hexagonal diamond Si (space group P63/mmc) (+1.5% biaxial strain in the (0001) plane) was studied in DFT-r2SCAN, where its calculated energy gap equals 0.60 eV. Experiment gives unstrained Si (4-layer polytype, P63/mmc) a band gap of 1.2 eV (optical transmission).
NaCl-type ScSe ((001)-plane biaxial strain: -2%) was studied in DFT-HSE06, where its calculated energy gap equals 0.00 eV.
Ta2W2MoN5 (space group P3m1) was studied in DFT-HSE06, where its calculated energy gap equals 0.00 eV.
CaHfO3 (space group R3c) was studied in DFT-HSE06, where its calculated energy gap equals 6.41 eV.
Within r2SCAN0, Cd3SnSe4 (space group I-42m) is found to have a calculated energy gap of 2.36 eV.
Within DFT-HSE06, CsCdHgGaSe4 (space group C2) is found to have a calculated energy gap of 2.11 eV.
MgGa2GeN4 (space group I-42m) (-1.5% uniaxial strain parallel to [001]) was studied in DFT-HSE06, where its calculated energy gap equals 3.42 eV.
Within DFT (LDA), CaAl2Te4 (space group P4/nbm) ((001)-plane biaxial strain: -0.5%) is found to have a calculated energy gap of 1.19 eV.
Within r2SCAN+D3(BJ), InSb3STe2Se3 (space group Cm) is found to have a calculated energy gap of 0.46 eV.
SrPdZnGa (space group R3m) was studied in DFT-HSE06, where its calculated energy gap equals 0.00 eV.
Within DFT-HSE06, B4P2AsSb (space group P-4m2) (-1.5% uniaxial strain parallel to [001]) is found to have a calculated energy gap of 1.27 eV.
AgCuSi (space group P-6m2) was studied in DFT-HSE06, where its calculated energy gap equals 0.00 eV.
Within DFT-HSE06, HfGe5N8 (space group F-43m) is found to have a calculated energy gap of 3.10 eV.
Within DFT-HSE06, Au3AsTe4 (space group I-42m) ((001)-plane biaxial strain: +0.75%) is found to have a calculated energy gap of 0.00 eV.
Cs4I3F (space group Pm-3m) was studied in DFT-HSE06, where its calculated energy gap equals 5.06 eV.
Within B3PW91, β-Mg3As2 is found to have a calculated energy gap of 1.92 eV. As measured, Mg3As2 (cubic, Ia-3) has a band gap of 2.6 eV.
Within WC, SbInF6 (space group R-3) is found to have a calculated energy gap of 3.18 eV.
FeB-type TiSi ((100)-plane biaxial strain: -0.8%) was studied in DFT-HSE06, where its calculated energy gap equals 0.00 eV. When unstrained TiSi (Pnma) is measured, the band gap is 0 eV (metallic, no gap).
Within DFT-HSE06, In3Ga3P4Sb2 (space group P3m1) is found to have a calculated energy gap of 0.00 eV.
Hf4GeC2P (space group P-6m2) was studied in DFT-HSE06, where its calculated energy gap equals 0.00 eV.
ScLiZnAl (space group F-43m) was studied in DFT-HSE06, where its calculated energy gap equals 0.00 eV.
Within DFT-HSE06, ordered Cd0.6Hg0.4S0.8Te0.2 (space group Imm2) (at p = 4 GPa) is found to have a calculated energy gap of 0.86 eV.
Within r2SCAN+rVV10, SnGe4C (space group I-4m2) (at p = 1 GPa) is found to have a calculated energy gap of 0.00 eV.
Within rVV10, SnSTe (space group P63mc) (uniaxial [1-100] strain of +2%, laterally clamped) is found to have a calculated energy gap of 0.00 eV.
ordered Zn0.25Hg0.75S (space group I-42m) was studied in DFT-HSE06, where its calculated energy gap equals 0.97 eV.
ZnIn2ZrN4 (space group I-4) was studied in GW (G0W0 from HSE06), where its calculated energy gap equals 2.61 eV.
Y2CN2O2 (space group P-3m1) was studied in DFT-HSE06, where its calculated energy gap equals 5.22 eV.
Cd4Zn2Se2TeS3 (space group P1) was studied in DFT-HSE06, where its calculated energy gap equals 1.86 eV.
ordered Mg0.2Cd0.8S0.2Se0.8 (space group R3m) (using the MgZn4SSe4 cell parameters) was studied in vdW-DF2, where its calculated energy gap equals 0.81 eV.
Within r2SCANh, Li3AgBr2 (space group I4/mmm) is found to have a calculated energy gap of 0.80 eV.
Al2S3 (space group C2/m) was studied in DFT-HSE06, where its calculated energy gap equals 2.52 eV. Experiment gives Al2S3 (wurtzite) a band gap of 4.1 eV (298 K).
TiNbCoAl5 (space group P4/mmm) was studied in DFT (LDA), where its calculated energy gap equals 0.00 eV.